Calculated properties

Within SevenNet-0 (machine-learned potential), VMnZnAl9 (space group P-6m2) is found to have a cell volume per atom of 15.5 Å³ per atom.
Within optB86b-vdW, Ge2Si2C (space group R3m) (ε_biax = -2% in the (0001) plane) is found to have a density of states N(E) averaged over approximately EF ± 0.2 eV of 0.200 states/eV per atom.
Within DFT (LDA), PtAgSnSb (space group Pmn21) (cell parameters taken from CoAgSnSb) is found to have a density of states N(E) averaged over approximately EF ± 0.2 eV of 0.447 states/eV per atom.
Within DFT (PBEsol), half-Heusler YAuSn is found to have an aggregate compressional wave velocity VP of 4.048 km s⁻¹, an aggregate shear-wave velocity VS of 2.204 km s⁻¹ and a Debye temperature from elastic constants of 252.5 K.
Experiment gives unstrained Pt0.5Ni0.5 (alloy, disordered fcc, Fm-3m) a band gap of 0 eV (a metal, no gap). PtNi (space group P4/nmm) (cell parameters taken from RuNi) was studied in DFT (r2SCAN), where its computed E_gap equals 0.00 eV.
Within DFT (PBEsol), SnPbSSe (space group R3m) is found to have a lowest Γ-point phonon frequency excluding acoustic modes (imaginary reported as negative) of 44.18 cm⁻¹.
Within r²SCAN+rVV10, WVS2Te2 (space group P3m1) (ε_biax = +3% in the (0001) plane) is found to have a magnetic moment of 0.18 μB per atom.
Ti3W3Al2C4 (space group P-3m1) was studied in optB88-vdW, where its density of states N(E) averaged over approximately EF ± 0.4 eV equals 0.358 states/eV per atom.
MgZn2Se3 (space group P3m1) was studied in TASK, where its computed Eg (direct) equals 3.177 eV.
Within SCAN, Ag3CdNiSe4 (space group P-43m) (remark: doubtful: it includes the strain energy of another functional's geometry) is found to have a formation enthalpy of -0.06 eV per atom.
Experimentally, GaAs (F-43m) has a volume of 22.59 Å³/atom (diffraction). Within DFT (LDA), GaAs (space group P63/mmc) is found to have a cell volume per atom of 25.1 Å³ per atom.
MgCd2Te3 (space group Cmc21) was studied in GLLB-SC, where its computed E_gap equals 2.27 eV.
Within DFT (PBEsol), YLuAlN3 (space group Imm2) (under 4 GPa pressure) is found to have a cell volume per atom of 11.8 Å³ per atom.
ZrTaV2Si4 (space group Pmmm) was studied in RPBE (remark: doubtful: it includes the strain energy of another functional's geometry), where its formation enthalpy equals -0.26 eV per atom.
In experiments on BiCu3S3 (P212121), the volume is 19.26 Å³/atom (diffraction). BiCu3S3 (space group R-3) was studied in DFT (PBEsol), where its cell volume per atom equals 18.0 Å³ per atom.
BiRuO3 (space group R3c) (ε_biax = +0.8% in the (0001) plane) was studied in MACE-MPA-0 (machine-learned potential), where its strain energy equals 1.105 meV atom⁻¹ and its direction-averaged in-plane stress σip (positive for tension) equals 1.726 GPa.
NaNbSe2 (space group P63/mmc) was studied in DFT (PBE), where its Hill shear modulus equals 39.17 GPa, its VRH-averaged elastic modulus E equals 97.21 GPa, its elastic stiffness coefficient c11 equals 126.7 GPa, its elastic stiffness coefficient c12 equals 37.49 GPa and its elastic stiffness coefficient c13 equals 32.13 GPa.
Within DFT (PBEsol), BeGeCTe (space group I212121) is found to have a cell volume per atom of 16.6 Å³ per atom.
As measured, Cu (Fm-3m) has a volume of 11.79 Å³/atom (293 K, diffraction). Within PBE+D3(BJ), Cu (space group Fm-3m) is found to have a cell volume per atom of 11.5 Å³ per atom.
PtNi3GeSi3 (space group Pm) (ε_biax = +1% in the (010) plane) was studied in DFT (PBEsol), where its density of states N(E) averaged over approximately EF ± 0.2 eV equals 0.322 states/eV per atom.
Within DFT (r2SCAN), WMo3N4 (space group P2/m) (biaxially strained by +2.4% in the (010) plane, cell otherwise fixed) is found to have a computed E_gap of 0.00 eV.
Within DFT (PBEsol), EuIn2SiGe (space group I4mm) is found to have a magnetic moment of 1.38 μB per atom.
Within DFT (PBEsol), hcp Pd (space group P63/mmc) is found to have a lowest Γ-point phonon frequency excluding acoustic modes (imaginary reported as negative) of 72.66 cm⁻¹.
Experimentally, GaAlO3 (alloy, R-3c) has a band gap of 6.45 eV (film, XPS energy-loss onset). Within HSE06@PBE, GaAlO3 (space group R-3c) is found to have a computed E_gap of 4.77 eV.
Experiment gives SrPd5 (P6/mmm) a volume of 18.37 Å³/atom (diffraction). SrPd5 (space group P6/mmm) was studied in PET-OMAD-S (machine-learned potential), where its cell volume per atom equals 18.1 Å³ per atom.
Experimentally, CuGaSe2 (I-42d) has a Debye temperature of 275 K (chalcopyrite). chalcopyrite CuGaSe2 (space group I-42d) was studied in DFT (PBEsol), where its elastic stiffness coefficient c44 equals 40.93 GPa, its Hill-averaged Poisson ratio equals 0.317, its aggregate compressional wave velocity VP equals 4.479 km s⁻¹, its aggregate shear-wave velocity VS equals 2.320 km s⁻¹ and its Debye temperature from elastic constants equals 277.1 K.
cubic Ba2BiTaO6 (space group Fm-3m) (+0.75% uniaxial strain along [001]) was studied in DFT (PBE), where its mass per unit volume equals 7.705 g/cm3, its average distance from each atom to its closest neighbor equals 2.249 Å, its minimum first-shell distance around Bi equals 2.330 Å, its maximum first-shell bond length around bismuth equals 2.357 Å and its mean strain normal to the load axis equals -0.153 %.
Sn3ReS6Se2 (space group P3m1) was studied in PBE+D3(BJ), where its mass per unit volume equals 5.822 g/cm3, its average distance from each atom to its closest neighbor equals 2.581 Å, its lattice parameter a equals 3.527 Å, its unit-cell parameter c equals 23.63 Å and its mean Sn-site bond distance (CN = 6) equals 2.622 Å.
Within DFT (LDA), CdHfBr6 (space group R3) is found to have a computed E_gap of 2.61 eV.
Within rev-vdW-DF2, PbZnS2 (space group P-6m2) (under 1.5 GPa pressure) is found to have a computed Eg (direct) of 0.863 eV.
YIn5N6 (space group P-3m1) was studied in DFT (PBEsol), where its effective mass of electrons equals 0.10 m₀.
In2Ga5As7 (space group R3m) (biaxially strained by +2% in the (0001) plane, cell otherwise fixed) was studied in DFT (PBE), where its strain energy equals 7.903 meV atom⁻¹ and its direction-averaged in-plane stress σip (positive for tension) equals 2.480 GPa.